compound & space group & functional & result & lab value \\
\hline
zircon-type yttrium orthovanadate & - & r2SCAN & lowest optical phonon at the zone centre (negative if imaginary) 92.83 cm⁻¹; mean lattice thermal conductivity at 300 K 9.042 W/(m K); lattice thermal conductivity across the c axis at 300 K 7.948 W/(m K); lattice thermal conductivity along the c axis at 300 K 11.23 W/(m K); mean lattice thermal conductivity at 300 K with a single isotope of each element 9.052 W/(m K) & thermal conductivity = 9.5 W/(m K) (single crystal, along c, undoped, approximate literature average), thermal conductivity = 8.9 W/(m K) (in the basal plane, 295 K, quasi-one-dimensional flash method), thermal conductivity = 12.1 W/(m K) (along c, 295 K, quasi-one-dimensional flash method) \\
tin sesquiselenide & P-3m1, no. 164 & r2SCAN+rVV10 & lowest optical phonon at the zone centre (negative if imaginary) 29.86 cm⁻¹ & - \\